First-principles data

According to DFT-PBE, barium indium tantalate (P4/mmm, #123) has a ΔEf of -2.61 eV/atom.
According to Stillinger-Weber (force field), CdHg2Te3 (Cm, #8) (remark: without LO-TO splitting) has an ω_max(Γ) of 193 1/cm.
According to r2SCAN+SOC, yttrium platinum antimonide (F-43m, #216) (+2% biaxial strain in the (001) plane) has an atomic volume of 24.3 Å³ per atom. Experiment gives unstrained YPtSb (F-43m) a volume of 23.05 Å³/atom (diffraction).
According to DFT-PBEsol, TiMoSi4 (Amm2) (-2.4% biaxial strain in the (100) plane) has a mean density of states in a window of roughly ±0.2 eV centred on EF of 0.631 states/eV per atom, a strain energy per atom of 2.003 meV/atom and a mean in-plane stress σ∥ (positive = tensile) of -0.174 GPa.